periclase (magnesium oxide) by PBE+D3 -> V/N 10 Å³ per atom [observed: volume = 9.34 Å³/atom (diffraction)]
zirconium ruthenium phosphide in No. 62 by PBEsol -> V/N 15 Å³ per atom